Calculated properties

trigonal Rh$_{3}$K$_{2}$S$_{6}$ [P$\bar{3}$1m, no. 162]; r2SCAN meta-GGA; mean atomic volume 22 Å³/atom
monoclinic BaP$_{2}$ [P2$_{1}$/c, no. 14]; r²SCAN+rVV10; mean atomic volume 27 Å³/atom
rhombohedral InTi$_{2}$N [R$\bar{3}$m, no. 166]; r2SCAN meta-GGA; mean atomic volume 14 Å³/atom
monoclinic ReAlBi$_{2}$O$_{8}$ [Pm, no. 6]; r2SCAN meta-GGA; mean atomic volume 15 Å³/atom
LiLaAl4Ge2 [R-3m]; DFT (PBEsol); mean atomic volume 20 Å³/atom
tetragonal In$_{4}$CsAs$_{2}$ [I4/mmm, no. 139]; r2SCAN meta-GGA; mean atomic volume 34 Å³/atom
rhombohedral NbNaTeS [R3m, no. 160]; r2SCAN meta-GGA; mean atomic volume 21 Å³/atom
triclinic OsLaH$_{6}$ [P$\bar{1}$, no. 2]; r2SCAN meta-GGA; mean atomic volume 10 Å³/atom
monoclinic TiCrAgS$_{4}$ [P2/m, no. 10]; r²SCAN+rVV10; mean atomic volume 19 Å³/atom
monoclinic NbBe$_{7}$O$_{9}$F [P2, no. 3]; r2SCAN meta-GGA; mean atomic volume 8 Å³/atom
hexagonal InPbSeI [P6$_{3}$mc, no. 186]; r2SCAN meta-GGA; mean atomic volume 35 Å³/atom
ScWTcOs [P4/nmm]; r2SCAN meta-GGA; mean atomic volume 16 Å³/atom
cubic TlTh [Fm$\bar{3}$m, no. 225]; r2SCAN meta-GGA; mean atomic volume 33 Å³/atom [experiment: TlTh (Pbcm): volume = 29.21 Å³/atom (diffraction)]
rhombohedral Cu$_{7}$K$_{2}$Te$_{6}$ [R32, no. 155]; r²SCAN+rVV10; mean atomic volume 25 Å³/atom
ZrNiSi [Pnma]; r2SCAN meta-GGA; mean atomic volume 15 Å³/atom
tetragonal Zn$_{12}$Y [I4/mmm, no. 139]; r2SCAN meta-GGA; mean atomic volume 15 Å³/atom [experiment: volume = 15.73 Å³/atom (diffraction)]
orthorhombic Ga$_{4}$Zn$_{4}$Ca$_{7}$ [Imm2, no. 44]; r²SCAN+rVV10; mean atomic volume 25 Å³/atom
rhombohedral Sn$_{2}$Tl$_{2}$Po$_{3}$ [R$\bar{3}$m, no. 166]; vdW-DF-cx; mean atomic volume 34 Å³/atom
β-sodium thiophosphate; r2SCAN meta-GGA; mean atomic volume 21 Å³/atom [experiment: Na3PS4 (P-421c): volume = 21.44 Å³/atom (300 K, diffraction)]
monoclinic ThCs$_{4}$O$_{4}$ [C2/m, no. 12]; r2SCAN meta-GGA; mean atomic volume 34 Å³/atom
Ra3Au [R-3c]; r2SCAN meta-GGA; mean atomic volume 59 Å³/atom
TiGe2TeF6 [Amm2]; r²SCAN+D4; mean atomic volume 18 Å³/atom
orthorhombic Ga$_{5}$Zn$_{3}$Ca$_{6}$ [Pmm2, no. 25]; r²SCAN+rVV10; mean atomic volume 23 Å³/atom
trigonal Zn$_{2}$CaAs$_{2}$ [P$\bar{3}$m1, no. 164]; r²SCAN+rVV10; mean atomic volume 21 Å³/atom [experiment: volume = 21.03 Å³/atom (diffraction)]